DFT results

## AlY₃O (space group Pm3̄m)
optB86b-vdW results
volume: 20.7 Å³/atom

## NiZn (space group R3̄m)
GGA-PBEsol results
volume: 12.3 Å³/atom
experiment: NiZn (Pm-3m): volume 12.30 Å³/atom (diffraction)

## La3Ga2 (space group I4/mmm), -1.5% biaxial strain in the (001) plane
GGA-PBEsol results
volume: 26.7 Å³/atom

## ordered SrMnSn₀.₇₅Ge₀.₂₅ (space group I4mm)
HSE results
remark: not the ground state; doubtful
volume: 28.3 Å³/atom

## Mo₃S₃Se₂Te (space group P3m1), +1.6% [11̄00] uniaxial strain
HSE06+D3(BJ) results
volume: 18.4 Å³/atom

## LaGe₂NbO₈ (space group I4̄)
GGA-PBEsol results
volume: 11.2 Å³/atom

## ordered Mg₀.₂₅Zn₀.₇₅S₀.₅Se₀.₅ (space group R3m), -1% [0001] uniaxial strain
BEEF-vdW results
volume: 22.8 Å³/atom

## NaSrP (space group R-3m)
PET-OMat-S (machine-learned potential) results
volume: 30.1 Å³/atom

## 2H-MoTe2 (space group P63/mmc), +1% uniaxial strain along [0001]
rVV10 results
volume: 26.8 Å³/atom
experiment: unstrained MoTe2 (P63/mmc): volume 24.96 Å³/atom (diffraction)

## ZnAgAsO₄ (space group I4̄), (001) biaxial strain, ε = +0.75%
GGA-PBEsol results
volume: 14.5 Å³/atom

## Ni₃AgCu₂O₆ (space group C2/m)
GGA-PBEsol results
volume: 9.7 Å³/atom

## ordered Cs₀.₂₅K₀.₇₅Cl (space group Cmmm), (010) biaxial strain, ε = +3%
PET-OMAD-S (machine-learned potential) results
volume: 34.8 Å³/atom

## hcp Ti, +1% [112̄0] uniaxial strain
r²SCAN results
volume: 17.4 Å³/atom
experiment: unstrained Ti (P63/mmc): volume 17.64 Å³/atom (diffraction)

## AlAuO₂ (space group Pna2₁)
r²SCAN results
volume: 13.8 Å³/atom

## TcPd2PtO6 (space group Cmmm)
PET-OMat-S (machine-learned potential) results
volume: 11.5 Å³/atom

## Al₂GaFe₃ (space group P4/mmm)
PET-OMat-S (machine-learned potential) results
volume: 12.0 Å³/atom